First-principles data

compound	space group	system	functional	remark	result	experimental value
orthorhombic O4SiTi	Cmmm, orthorhombic	at the lattice parameters of HfSiO4	DFT-PBE	-	calculated energy band gap 0.95 eV	-
GeSi2	P-3m1	-	DFT-PBEsol	-	volume 21.0 A^3/atom	-
tetragonal GaTe2Tl	I4/mcm, tetragonal	under uniaxial strain of -4.5% in the [001] direction	DFT-r2SCAN	-	E_strain 12.80 meV per atom; applied uniaxial stress (σ > 0 for tension) -2.818 GPa	-
NiAs-type CrTe	P63/mmc, hexagonal	(0001) biaxial strain, ε = -2%	BLYP	-	D(E) averaged from about 0.2 eV below to about 0.2 eV above EF 0.482 states/eV per atom; average Fermi velocity 3.473 10⁵ m/s; spin polarization near the Fermi level 73.17 %; maximum local spin moment 3.805 μB; E_strain 5.799 meV per atom; mean in-plane stress (negative in compression) -1.857 GPa	unstrained CrTe (NiAs type, P63/mmc): ordered moment 2.45 μB (for Cr)
15R-CSi	R3m, rhombohedral	(0001) biaxial strain, ε = +1.5%	PET-OMat-S (machine-learned potential)	-	E_strain 8.105 meV per atom; mean in-plane stress (negative in compression) 8.005 GPa	-
trigonal Br2KTl	P-3m1, trigonal	-	DFT-PBE	-	incompressibility 15 GPa	-
hexagonal ReSeTe	P63mc, hexagonal	-	DFT-PBE	-	D(E) averaged from about 0.2 eV below to about 0.2 eV above EF 0.810 states/eV per atom	-
Pb2ZrTiO6	I4mm	-	DFT-PBEsol	-	formation enthalpy -2.47 eV per atom	-
olivine CoLiO4P	-	under uniaxial strain of +3% in the [010] direction	DFT (LDA)	-	magnetization M 0.43 μB/atom	unstrained CoLiO4P (olivine, orthorhombic, Pnma): saturation moment per atom 0.5143 μB (along b, pulsed-field magnetization)
CuPt-ordered AlInP2	-	-	revPBE	-	calculated Eg^dir 1.843 eV	Al0.5In0.5P (alloy, F-43m): smallest direct gap 2.69 eV (film, 5 K)
trigonal AlLi6Pb5	P3m1, trigonal	-	PET-MAD-S 1.6 (machine-learned potential)	without LO-TO splitting	highest optical phonon frequency at Γ 303 1/cm	-
trigonal Ge2Pb3Si	P3m1, trigonal	-	DFT-PBE	-	volume 32.6 A^3/atom	-
Ga2Al2SiO8	C2/m	+1.6% biaxial strain in the (001) plane	DFT-PBE	doubtful	directional harmonic mean hole mass ⟨1/mh*⟩⁻¹ 3.617 m0	-
trigonal S2Se3TeZn6	P3m1, trigonal	-	DFT (LDA)	-	volumetric mass density 5.307 g cm⁻³; average nearest-neighbor distance ⟨dNN⟩ 2.369 Å; lattice parameter a 3.917 Å; c 19.33 Å; ⟨d⟩ from the Zn site to its 4 NNs 2.407 Å	-
hexagonal HgS2Zn	P63mc, hexagonal	sheared by +6.75% between the [1-100] and [0001] axes	DFT-PBEsol	-	directional harmonic mean hole mass ⟨1/mh*⟩⁻¹ 0.166 m0; E_strain 6.509 meV per atom; shear stress 1.393 GPa	-
cubic SrRuO3	Pm-3m	-	DFT-PBE	-	volumetric mass density 6.297 g cm⁻³; average nearest-neighbor distance ⟨dNN⟩ 2.148 Å; lattice parameter a 3.967 Å; ⟨d⟩ from the Ru site to its 6 NNs 1.983 Å	SrRuO3 (orthorhombic perovskite, Pnma): density 6518 kg/m³
monoclinic K3Nb2O9Ta	Cm, monoclinic	(001) biaxial strain, ε = +1%	DFT-PBE	doubtful	directional harmonic mean hole mass ⟨1/mh*⟩⁻¹ 1.612 m0	-
cubic AsIn4P3	P-43m, cubic	-	DFT-r2SCAN	-	incompressibility 65 GPa	-
cubic Er	Fm-3m, cubic	under uniaxial strain of +1.6% in the [001] direction, other dimensions fixed	DFT-PBEsol	-	D(E) averaged from about 0.2 eV below to about 0.2 eV above EF 8.871 states/eV per atom; spin polarization near the Fermi level -86.95 %; maximum local spin moment 2.336 μB; E_strain 0.834 meV per atom; applied uniaxial stress (σ > 0 for tension) 0.479 GPa	unstrained Er (phase not stated): ordered moment 9 μB (for Er, 4.2 K, neutron diffraction)
trigonal Co9Mn5	P3m1, trigonal	-	DFT-PBEsol	-	magnetization M 0.44 μB/atom	-
Al2B3P5	R3m	-	PET-OMat-S (machine-learned potential)	-	formation enthalpy -0.26 eV per atom	-
rutile F2Ni	-	(001) biaxial strain, ε = +1.6%	DFT-r2SCAN	doubtful	directional harmonic mean hole mass ⟨1/mh*⟩⁻¹ 6.380 m0	-
cubic Au3Y	Pm-3m, cubic	-	PET-OMat-S (machine-learned potential)	-	incompressibility 111 GPa	-
orthorhombic AlB2N3	Fmm2, orthorhombic	pressurized to 1 GPa	r2SCAN+rVV10	-	maximum first-shell Al–neighbour separation r_max 1.791 Å; volume change -2.419 %	-
Cd2SeTe	R3m	+2.4% biaxial strain in the (0001) plane, other dimensions held	DFT-PBE	without LO-TO splitting	highest optical phonon frequency at Γ 155 1/cm	-
HfNiSi2	P4/mmm	-	WC	without LO-TO splitting	highest optical phonon frequency at Γ 361 1/cm	-
gamma′-AlPt3	-	(001) biaxial strain, ε = +1.6%	revPBE	-	D(E) averaged from about 0.2 eV below to about 0.2 eV above EF 0.727 states/eV per atom; average Fermi velocity 3.622 10⁵ m/s; E_strain 6.878 meV per atom; mean in-plane stress (negative in compression) 4.220 GPa	-
rhombohedral AlO3Y	R-3c, rhombohedral	-	DFT-PBEsol	-	structural energy difference relative to the Pm-3m form -102.4 meV per atom	-
NiHgAl4	R-3m	-3% biaxial strain in the (0001) plane	DFT-PBEsol	-	strain perpendicular to the (0001) plane 3.298 %	-
Pb2LaTaO6	Pmm2	-	DFT-PBE	-	effective mass of electrons 0.41 m0	-
Mg3ZnO4	P3m1	-	rigid-ion Morse (force field)	-	incompressibility 128 GPa	-
trigonal PtSe4W	P3m1, trigonal	at the lattice parameters of WSnSe4	rev-vdW-DF2	-	calculated energy band gap 0.00 eV	-